DFT results

InS [I4/mcm, tetragonal] was studied in PET-OMat-S (machine-learned potential), where its average volume per atom equals 26 Å3/atom. Experimentally, InS (Pnnm) has a volume of 23.29 Å³/atom (diffraction).
rhombohedral LaAlO3 [R-3c] (+2% biaxial strain in the (0001) plane) was studied in DFT (LDA), where its average volume per atom equals 11 Å3/atom. In the lab, unstrained LaAlO3 (R-3c) shows a volume of 11.05 Å³/atom (diffraction).